Computed values

Formula & Space group & experiment & Functional & Remark & Computed Eg [eV] \\
\hline
monoclinic ErAgW2O8 & C2/m, No. 12 & - & HSE & 4f levels left out & 4.49 \\
Fe3Co4Ge & P4/nmm & - & r²SCAN & - & 0.00 \\
Ag16InGa8Al7Se32 & I-4 & - & HSEsol & - & 1.69 \\
tetragonal AgZn2InS4 & I-42m, No. 121 & Ag0.5In0.5ZnS2 (alloy): optical gap 1.95 eV (solid solution of ZnS and AgInS2) & DD-RSH-CAM with spin-orbit coupling & - & 2.74 \\
orthorhombic Ta3SiTe6 & Pnma, No. 62 & - & r2SCAN+D4 & - & 0.00 \\
triclinic Cs8CaMg3(SeO4)8·24H2O & P-1, No. 2 & - & HSE & - & 6.16 \\
orthorhombic Ag2HgSI2 & Cmc21, No. 36 & - & HSE & - & 2.42 \\
monoclinic BiAuO2 & C2/c, No. 15 & - & HSE06 with spin-orbit coupling & - & 1.11 \\
tetragonal K4HfSe4 & P42/nmc, No. 137 & - & G0W0 with spin-orbit coupling & - & 4.61 \\
tetragonal ordered BeTe0.75Se0.25 & P-4m2, No. 115 & - & HSE & - & 2.60 \\
hexagonal Be3N2 & - & Be3N2 (Ia-3): band gap 3.8 eV (film, ellipsometry) & HSE & - & 4.65 \\
Sb2TeSe5 & Cmcm & - & HSE & - & 0.00 \\